crystal & space group & system & theory & atomic volume [A^3/atom] & measured \\
\hline
Pb4Sn3Te7 & C2/m, monoclinic & uniaxial [100] strain of +3% & PBE & 35.1 & - \\
eta2-AlCu & C2/m & -1.2% biaxial strain in the (100) plane & PBE & 13.9 & unstrained AlCu (C2/m): volume = 14.03 Å³/atom (diffraction) \\
spinel MgSc2S4 & - & - & PET-MAD-S 1.6 (machine-learned potential) & 21.6 & volume = 21.43 Å³/atom (diffraction) \\
Ge3N4 & I-43d, cubic & - & PET-OMAD-S (machine-learned potential) & 11.3 & - \\
IrCu2 & P-3m1 & - & WC & 12.6 & - \\
CdZnSe2 & P-4m2 & - & PET-OMAD-S (machine-learned potential) & 25.1 & - \\
TiPt2IrSi4 & Pm, monoclinic & - & MACE-MPA-0 (machine-learned potential) & 15.1 & - \\
ZrMoN2 & R-3m, rhombohedral & - & PET-OMAD-S (machine-learned potential) & 10.7 & - \\
orthorhombic NiGe & Pnma & -2% biaxial strain in the (001) plane & MACE-MPA-0 (machine-learned potential) & 13.5 & unstrained NiGe (Pnma): volume = 13.40 Å³/atom (diffraction) \\
CuIn2O4 & Fd-3m, cubic & - & PBEsol & 12.7 & CuIn2O4 (I4/mmm): volume = 13.51 Å³/atom (diffraction) \\
Sr2CuWO6 & Fm-3m, cubic & - & PBEsol & 12.3 & Sr2CuWO6 (I4/m): volume = 12.40 Å³/atom (diffraction) \\
Zr2GeSiO8 & I-4 & -0.8% uniaxial strain along [100] & PBE & 10.4 & - \\